First-principles data

NaHZnP2O7 (P-1), uniaxial [100] strain of -1.5%
functional: SevenNet-l3i5 (machine-learned potential)
strain energy Es: 0.511 meV atom⁻¹
uniaxial stress (tension positive): -0.982 GPa

Heusler Co2MnGa (Fm-3m), at 12 GPa
functional: PBEsol
unit-cell parameter a: 5.542 Å
crystallographic density Dx: 9.464 g/cm^3
mean NN distance: 2.400 Å
minimum first-shell distance around Mn: 2.400 Å
first-shell Mn bond distance (max.): 2.400 Å
(V − V0)/V0: -4.766 %
experiment: Co2MnGa (L21, Fm-3m) at ambient pressure: a = 5.77 Å (298 K)

h-BN
functional: LDA (VWN)
CBM effective mass: 0.51 mₑ

Ta3Nb3V2N8 (P3m1), -2.4% (0001) biaxial strain, out-of-plane dimension fixed
functional: PBEsol
mean NN distance: 2.135 Å
minimum first-shell distance around N: 2.067 Å
first-shell N bond distance (max.): 2.179 Å

WMoN2 (P3m1), -1% biaxial strain parallel to (10-10)
functional: PET-MAD-S 1.6 (machine-learned potential)
strain energy Es: 3.355 meV atom⁻¹
half-trace of the in-plane stress tensor (compression negative): -4.391 GPa

W3Mo2 (Fmmm), -2% biaxial strain in the (001) plane
functional: PBE
mean atomic volume: 15.7 Å³ per atom

ZrVSe4 (Pc), -3.6% (001) biaxial strain, out-of-plane dimension fixed
functional: LDA
magnetization M: 0.17 Bohr magnetons per atom

LaCu2 (P6/mmm), at 3 gigapascals
functional: PBE
DOS near EF (about ±0.2 eV): 0.635 states/eV per atom
Fermi-surface average of vF: 5.193 10⁵ m/s

AgIn (P-6m2), +3% biaxial strain in the (0001) plane
functional: PBE
remark: doubtful
strain energy Es: 7.682 meV atom⁻¹

TiMo (Cmmm), +2.4% shear strain between [100] and [010]
functional: EAM (force field)
remark: doubtful: it relaxed to a cell whose proportions differ from the given one's by over 8%; without LO-TO splitting
maximum zone-center phonon frequency (no LO-TO splitting): 294 cm-1

Cd6B2C3O3 (Pmm2)
functional: PBE
ΔEf: 0.05 eV/atom

BiSbI6, sheet
functional: PBEsol
VBM depth below vacuum: 6.22 eV

HfCrN2 (P-6m2), constrained to the HfMoN2 lattice
functional: PBE
remark: doubtful
DOS near EF (about ±0.2 eV): 0.486 states/eV per atom
Fermi-surface average of vF: 1.396 10⁵ m/s

Zr2Ni (I4/mcm), -1.2% biaxial strain parallel to (001)
functional: LDA
strain perpendicular to the (001) plane: 1.315 %

normal spinel Mg2TiO4 (Fd-3m), at 10 gigapascals
functional: PBEsol
mean atomic volume: 9.9 Å³ per atom

Cd4TeS3 (P-43m)
functional: PBEsol
remark: without LO-TO splitting
maximum zone-center phonon frequency (no LO-TO splitting): 265 cm-1

InPbSi (P63/mmc), at 0.5 GPa
functional: PBE
mean atomic volume: 25.0 Å³ per atom

PbFeZr2O6 (P4/mmm)
functional: MACE-MPA-0 (machine-learned potential)
remark: without LO-TO splitting
maximum zone-center phonon frequency (no LO-TO splitting): 820 cm-1

ScInCd2Al2O8 (Pm), at 3 GPa
functional: PBE
unit-cell parameter a: 5.752 Å
unit-cell parameter b: 3.309 Å
c-axis length: 9.163 Å
crystallographic density Dx: 5.524 g/cm^3
mean NN distance: 1.989 Å
minimum first-shell distance around Al: 1.841 Å

Hf3ZrO8 (P-4m2)
functional: r²SCAN
CBM effective mass: 1.07 mₑ

orthorhombic KNbO3, starting from the Amm2 structure
functional: HSE06@PBE
calculated band gap: 4.02 eV

PdNi3Ge2Si2 (Pm), -1.5% (001) biaxial strain, out-of-plane dimension fixed
functional: PBEsol
DOS near EF (about ±0.2 eV): 0.275 states/eV per atom
strain energy Es: 7.917 meV atom⁻¹
half-trace of the in-plane stress tensor (compression negative): -6.366 GPa

TaMo (Cmmm)
functional: PBEsol
DOS near EF (about ±0.2 eV): 0.723 states/eV per atom
Fermi-surface average of vF: 6.517 10⁵ m/s

GaAlO3 (R32)
functional: HSE06@PBE
calculated band gap: 5.46 eV
experiment: GaAlO3 (alloy, R-3c): band gap 6.45 eV (film, XPS energy-loss onset)

Fe2Cu2InAl (P-6m2), at 5 gigapascals
functional: PBE
unit-cell parameter a: 4.233 Å
c-axis length: 5.212 Å
crystallographic density Dx: 7.815 g/cm^3
mean NN distance: 2.427 Å
minimum first-shell distance around In: 2.444 Å
first-shell In bond distance (max.): 2.821 Å

HfSiC2 (P6_3mc), +1% biaxial strain parallel to (10-10)
functional: PBEsol
calculated band gap: 0.97 eV

CuSbS2 (R3m), at 8 gigapascals
functional: PBEsol
mean atomic volume: 18.8 Å³ per atom
experiment: CuSbS2 (Pnma) at ambient pressure: volume 20.70 Å³/atom (diffraction)

Li2FeCoO4 (R-3m)
functional: PET-OMat-S (machine-learned potential)
relative energy E_rel (reference: C2/m structure): -11.69 meV atom⁻¹

LuMo6S8 (R-3)
functional: PW91
remark: doubtful
DOS near EF (about ±0.4 eV): 0.275 states/eV per atom

K2WCl6 (Fm-3m), +1% biaxial strain parallel to (001)
functional: MS2
calculated band gap: 0.00 eV

Li3Mg (Fm-3m)
functional: LDA
crystallographic density Dx: 0.992 g/cm^3
mean NN distance: 2.906 Å
unit-cell parameter a: 6.711 Å
mean distance d_avg of the 8 nearest atoms from the Mg site: 2.906 Å

In2GaAlO6 (Cm)
functional: PBEsol
mean atomic volume: 11.7 Å³ per atom